Simulation summary

* lead cadmium selenide (Pb3CdSe4) (space group #123): GFN1-xTB (tight binding) volume 25.8 Å3/atom
* BaCa2GaO4F (space group #140), -3% biaxial strain in the (001) plane, other dimensions held: r²SCAN strain energy 21.80 meV atom⁻¹, direction-averaged in-plane stress σ_ip (positive for tension) -8.618 GPa
* Pt9LiAg2 intermetallic (space group #164), +0.8% biaxial strain in the (0001) plane: r²SCAN volume 15.4 Å3/atom
* iron potassium selenide (Fe2KSe2) (space group #139): GGA-PBEsol volume 19.8 Å3/atom
* MnIrCoSn intermetallic (space group #216), +2% uniaxial strain along [110]: PBEsol+DMFT highest long-lived on-site d-electron moment in the paramagnetic (PM) phase 3.712 Bohr magnetons, max. instantaneous d moment 3.842 Bohr magnetons
* Sr2Ga2Bi intermetallic (space group #65): MACE-MPA-0 (machine-learned potential) (remark: without LO-TO splitting) top zone-centre optical mode 216 cm^-1
* rock-salt HgSe (space group #225), started as I4/mmm: PET-OMat-S (machine-learned potential) volume 24.5 Å3/atom; vs measured: HgSe (F-43m): volume = 27.98 Å³/atom (diffraction)
* magnesium cadmium zinc oxide (MgCdZn2O4) (space group #6), +1% biaxial strain in the (010) plane: r²SCAN theoretical smallest direct gap 1.226 eV
* Fe4Ga5Si3 (space group C2): GGA-PBEsol ⟨d_NN⟩ (Ga site, 3-fold coordination) 2.381 Å
* V5MnOs4 intermetallic (space group #123): MACE-MPA-0 (machine-learned potential) enthalpy of formation -0.27 eV atom⁻¹
* iron silicide (Fe2Si) (space group #189): r²SCAN length of lattice vector a 6.333 Å, cell parameter along the c axis 2.991 Å, D_calc 6.704 g/cm³, average distance from each atom to its closest neighbor 2.346 Å; vs measured: Fe2Si (phase not stated): density = 7 g/cm³
* B2NP (space group #31): GGA-PBEsol G_Hill 205.1 GPa, modulus of elasticity (Hill average) 473.5 GPa, Poisson's ratio ν_H in the Hill approximation 0.154, calculated Vickers hardness (empirical relation) 30.97 GPa, longitudinal sound velocity v_l (polycrystalline) 12.46 km s⁻¹
* K2RbAsF6 (space group #225): GW (G₀W₀@PBEsol) theoretical smallest direct gap 6.494 eV, optical transition energy (median) 13.27 eV
* HfTi3Si2C6 (space group #156), +2.4% uniaxial strain along [11-20]: MACE-MPA-0 (machine-learned potential) strain energy 3.054 meV atom⁻¹, uniaxial tensile stress (negative in compression) 3.230 GPa
* Al2SSeTe (space group Cm): vdW-DF2 shear sound speed (polycrystalline) 2.284 km s⁻¹, θ_D from the mean sound velocity 246.2 K
* chromium gallium hafnium selenide (Cr3GaHfSe8) (space group #160), spins up-up-down: HSE06 max. atomic spin moment m_s 3.047 Bohr magnetons
* MgLaAu2Zn2 intermetallic (space group #12): r²SCAN incompressibility 85 GPa
* IrCo8 (space group I4/mmm), at 8 GPa: r²SCAN-L DOS within ~0.2 eV of E_F 1.106 states/eV per atom, degree of spin polarisation around E_F -58.15 %, max. atomic spin moment m_s 1.694 Bohr magnetons
* Zr5C4O (space group #166): OFR2 DOS within ~0.2 eV of E_F 0.306 states/eV per atom
* vanadium platinum carbide (V5PtC2) (space group #71): r²SCAN volume 11.4 Å3/atom
* L12 Mn3Ge, -0.8% biaxial strain in the (111) plane: LAK DOS within ~0.2 eV of E_F 0.716 states/eV per atom, mean Fermi speed 3.134 10⁵ m/s, degree of spin polarisation around E_F -28.79 %, max. atomic spin moment m_s 3.282 Bohr magnetons; vs measured: unstrained Mn3Ge (Pm-3m): ordered moment = 0.87 μB (powder, for Mn, saturation magnetisation per Mn)
* FeIn2 (space group Fddd): GGA-PBEsol (remark: not the ground state) magnetic moment 0.61 μB/atom
* SnSiP2 (space group I-42d): PET-OMAD-S (machine-learned potential) volume 21.1 Å3/atom
* molybdenum ruthenium iridium oxide (MoRuIrO6) (space group #164): MACE-MPA-0 (machine-learned potential) volume 10.1 Å3/atom
* Nb2MoO6 (space group P-31c): r²SCAN volume 11.3 Å3/atom
* BaSrHgPb (space group F-43m): GGA-PBEsol incompressibility 31 GPa
* palladium selenide (PdSe) (space group #194): RPA@r²SCAN enthalpy of formation -0.26 eV atom⁻¹
* LiIn5S4Se4 (space group #111), +2% uniaxial strain along [110]: r²SCAN volume 27.1 Å3/atom
* Ti5NbIr6 (space group Immm): HSE06 DOS within ~0.4 eV of E_F 0.416 states/eV per atom
* Ti5Mo4 intermetallic (space group #164), +2.4% biaxial strain in the (10-10) plane, other dimensions held: HSE06 theoretical electronic band gap 0.00 eV
* rutile SnO2, +3% biaxial strain in the (100) plane, other dimensions held: AM05 theoretical electronic band gap 0.26 eV; vs measured: SnO2 (P42/mnm): band gap = 3.5 eV (n-type electrode)
* Sc2Ti2MoAl3 intermetallic (space group #119): HSE06 enthalpy of formation -0.39 eV atom⁻¹